PW91 gives monoclinic strontium cadmium iron oxide Sr<sub>3</sub>CdFe<sub>2</sub>O<sub>6</sub> [C2/m] (-0.8% biaxial strain in the (100) plane) a net magnetic moment μ of 0.56 μ_B/atom.
revPBE predicts that Pb2ZrGeN4 [Cm] (at 5 GPa) has a theoretical minimum vertical band gap of 2.184 eV.
DFT-PBE predicts that HfTiN2 [P4/mmm] has a density of states N(E) averaged over approximately E<sub>F</sub> ± 0.2 eV of 0.424 states/eV per atom, a mean Fermi velocity ⟨v<sub>F</sub>⟩ of 7.130 10⁵ m/s, a Hill shear modulus of 174.0 GPa, a VRH-averaged elastic modulus E of 429.6 GPa, an elastic constant C<sub>11</sub> of 491.6 GPa and an elastic constant C<sub>12</sub> of 194.0 GPa.
DFT-PBEsol predicts that monoclinic magnesium cadmium zinc oxide MgCdZnO<sub>3</sub> [Cm] (remark: doubtful) has a hole conductivity effective mass (directional harmonic mean) of 0.513 m0.
DFT-PBEsol gives cubic indium aluminum oxide InAlO<sub>3</sub> [Pm-3m] (at 4 GPa) a density of states N(E) averaged over approximately E<sub>F</sub> ± 0.2 eV of 0.247 states/eV per atom.
DFT (LDA) gives rhombohedral Ge2 O6 Sn1 Zr1 [R3m] (+2% biaxial strain in the (10-10) plane, other dimensions held) (remark: doubtful) a hole conductivity effective mass (directional harmonic mean) of 2.039 m0.
In the lab, BaBr2 (Pnma) shows a density of 4.781 g/cm³ (orthorhombic, 298 K) and a = 8.276, b = 4.956, c = 9.919 Å (quoted from Brackett et al., on the paper's own axes). DFT-PBE gives orthorhombic barium dibromide [Pnma] a mass density of 4.640 g/cm3, a ⟨d<sub>NN</sub>⟩ of 3.299 Å, an a of 8.363 Å, a b-axis lattice constant of 5.061 Å, a unit cell dimension c of 10.05 Å and a first-shell ⟨d⟩ at the Br site of 3.335 Å.
DFT (LDA) predicts that rhombohedral lead germanide Pb<sub>3</sub>Ge<sub>2</sub> [R-3m] has a V/N of 25.0 Å³/atom.